{"formula": "Rh3V", "sg": "#221", "case": "uniaxial strain ε = +0.75% along [111]", "xc": "DFT (PBEsol)", "theoretical band gap [eV]": 0.00}
{"formula": "SrGeN2", "sg": "I-42d", "xc": "DD-PBE0", "theoretical band gap [eV]": 4.22}
{"formula": "MoNbW4", "sg": "#12", "case": "uniaxial strain ε = +3% along [010]", "xc": "vdW-DF2", "theoretical band gap [eV]": 0.00}
{"formula": "half-Heusler AsHfRh", "sg": "#216", "xc": "DFT (PBEsol)", "remark": "doubtful: two programs disagree under PBEsol", "theoretical band gap [eV]": 0.36}
{"formula": "Cu2GaMg", "sg": "#123", "xc": "r2SCAN meta-GGA", "theoretical band gap [eV]": 0.00}
{"formula": "GaInP2", "sg": "#156", "case": "uniaxial strain ε = -2.25% along [1-100]", "measured": "unstrained Ga0.5In0.5P (alloy, F-43m): band gap = 1.85 eV (direct)", "xc": "rSCAN", "theoretical band gap [eV]": 0.99}
{"formula": "HfPt2Sc2", "sg": "#164", "xc": "HSEsol", "theoretical band gap [eV]": 0.00}
{"formula": "CdMgS2", "sg": "#31", "xc": "HSE06 hybrid DFT", "theoretical band gap [eV]": 3.01}
{"formula": "Br2Ca2Te", "sg": "#12", "xc": "r2SCAN meta-GGA", "theoretical band gap [eV]": 2.96}
{"formula": "Cu2GeTe4Zn", "sg": "#82", "case": "-1.5% (001) biaxial strain", "xc": "r²SCAN+D3(BJ)-ATM+SOC", "theoretical band gap [eV]": 0.00}
{"formula": "AgAlCd2Te4", "sg": "#121", "case": "at a pressure of 4.5 GPa", "xc": "DFT (PBEsol)", "theoretical band gap [eV]": 1.16}
{"formula": "HgSiSr", "sg": "#194", "case": "uniaxial strain ε = +2.4% along [0001]", "xc": "HSE06 hybrid DFT", "theoretical band gap [eV]": 0.00}
{"formula": "GaNi2Ti3", "sg": "#123", "xc": "AM05+SOC", "theoretical band gap [eV]": 0.00}
{"formula": "Ge3In2O12Rb2Si", "sg": "#1", "xc": "r2SCAN meta-GGA", "theoretical band gap [eV]": 3.30}
{"formula": "Au2Ge2BiSb", "sg": "Pm", "case": "+1% uniaxial strain along [001]", "xc": "WC", "theoretical band gap [eV]": 0.00}
{"formula": "AlGa2Hf", "sg": "#139", "case": "with the lattice vectors of TaGa2Al", "xc": "HSE06 hybrid DFT", "theoretical band gap [eV]": 0.00}
{"formula": "AgO2Sc", "sg": "#194", "case": "at a pressure of 4 GPa", "measured": "AgO2Sc (R-3m) at ambient pressure: optical gap = 3.8 eV (powder, diffuse reflectance)", "xc": "GW (G0W0@r²SCAN)", "theoretical band gap [eV]": 3.73}
{"formula": "ScAl2F9", "sg": "P-3m1", "xc": "evGW0@r²SCAN", "theoretical band gap [eV]": 12.48}
{"formula": "KNi2Se2", "sg": "#139", "measured": "band gap = 0 eV (a metal, no gap)", "xc": "PBEsol+DMFT", "theoretical band gap [eV]": 0.00}
{"formula": "Pt2Se7TeZr2", "sg": "#156", "case": "uniaxial strain ε = +0.5% along [1-100]", "xc": "optB86b-vdW", "theoretical band gap [eV]": 0.00}
{"formula": "In2STeSe", "sg": "Cc", "xc": "r²SCANh", "theoretical band gap [eV]": 1.97}
{"formula": "InN3ScY", "sg": "#156", "case": "-1.5% (10-10) biaxial strain", "xc": "DFT-LDA", "theoretical band gap [eV]": 1.02}
{"formula": "Ir2RuW", "sg": "#123", "case": "with the lattice vectors of WRuNi2", "xc": "HISS", "theoretical band gap [eV]": 0.00}
{"formula": "Ga4SiGeS2", "sg": "I-4", "xc": "HSE06 hybrid DFT", "theoretical band gap [eV]": 1.83}
{"formula": "Al3BP4", "sg": "#25", "xc": "HSE06 hybrid DFT", "theoretical band gap [eV]": 1.65}
{"formula": "Ga2TeS", "sg": "P63mc", "case": "+1.6% biaxial strain in the (0001) plane", "xc": "HSE06+D3", "theoretical band gap [eV]": 1.42}
{"formula": "Cd3LuY2", "sg": "#164", "xc": "DFT-LDA", "theoretical band gap [eV]": 0.00}
{"formula": "BaTe3", "sg": "#12", "xc": "WC", "theoretical band gap [eV]": 0.00}
{"formula": "Gd2PtRu3", "sg": "#166", "xc": "HSE06 hybrid DFT", "theoretical band gap [eV]": 0.00}
{"formula": "SnZnZr2", "sg": "#139", "case": "with the lattice vectors of MgZr2Sn", "xc": "r²SCAN-L", "theoretical band gap [eV]": 0.00}
{"formula": "Br4Cl2InRbSn", "sg": "#5", "case": "-1.6% (001) biaxial strain", "xc": "HSE06 hybrid DFT", "theoretical band gap [eV]": 3.05}
{"formula": "Ba8Ge3O16Si", "sg": "#6", "xc": "HSE06 hybrid DFT", "theoretical band gap [eV]": 5.90}